First-principles data

Au3Pt2Pd4 in C2/m, #12
functional: r2SCAN meta-GGA
elastic constant C11: 223 GPa
elastic constant C12: 180 GPa
elastic constant C13: 170 GPa
elastic constant C22: 221 GPa
elastic constant C23: 176 GPa
elastic constant C33: 224 GPa

NpPbNa2F8 in Pmmm, #47
functional: r2SCAN meta-GGA
electron effective mass: 25.00 m₀

CaScMg2Au4 in R-3m
functional: r2SCAN meta-GGA
(Vxx − Vyy)/Vzz at the Mg site: 0.00
magnitude of e²qQ/h at the Mg site: 1.65 MHz
highest Mg NQR frequency: 0.494 MHz

delafossite AgAlO2 in R-3m
functional: HSE06 hybrid DFT
calculated energy gap: 2.80 eV
experiment: band gap = 3.2 eV (3-layer polytype, powder, diffuse reflectance)

ZrTeSe in P3m1, #156
functional: r²SCAN+rVV10
Zr 4d projected DOS at the Fermi level (states/eV per Zr atom): 0.13
Te 5s projected DOS at the Fermi level (states/eV per Te atom): 0.001
Te 5p projected DOS at the Fermi level (states/eV per Te atom): 0.023
Se 4p projected DOS at the Fermi level (states/eV per Se atom): 0.030

NiCaKCl6 in C2, #5
functional: r²SCAN+U+rVV10
magnetic moment: 0.00 Bohr magnetons per atom

In3Au2La in C2/m, #12
functional: r2SCAN meta-GGA
shortest Au–Au bond length: 2.75 Å
shortest In–In bond length: 2.75 Å
NN Au–In separation: 2.78 Å
NN La–Au separation: 3.26 Å

MoNbKO6 in P3, #143
functional: r2SCAN meta-GGA
potassium 3p occupation number per atom: 6.0
K 3p-band center vs. VBM (occupied states): -10.25 eV
niobium 4d occupation number per atom: 2.5
Nb 4d-band center vs. VBM (occupied states): -2.88 eV
molybdenum 4d occupation number per atom: 3.3
Mo 4d-band center vs. VBM (occupied states): -3.81 eV

Ni6GaSb in P4/mmm
functional: r2SCAN meta-GGA
antimony 5s occupation number per atom: 1.6
centre of gravity of the occupied Sb 5s states with respect to the Fermi energy: -10.92 eV
antimony 5p occupation number per atom: 3.5
centre of gravity of the occupied Sb 5p states with respect to the Fermi energy: -5.49 eV

NbULiO6 in P2_1/c, #14
functional: r2SCAN meta-GGA
calculated energy gap: 2.26 eV

Co3Nb in R-3m, #166
functional: r2SCAN meta-GGA
remark: metallic, and in good metals electrons carry most of the heat
K/μ: 3.38
longitudinal wave velocity: 5.93 km/s
sound velocity vT (shear mode): 2.73 km/s
average speed of sound: 3.08 km/s
T_Debye: 402 K
minimum lattice thermal conductivity: 1.2 W/m·K

HfEuF7 in P2_1, #4
functional: r²SCAN shifted to the HSE06 gap
principal refractive index at 589 nm (13° from a): 1.43
refractive index for 589 nm light polarised parallel to the b-axis: 1.44
refractive index at 589 nm at 26° to the c axis: 1.45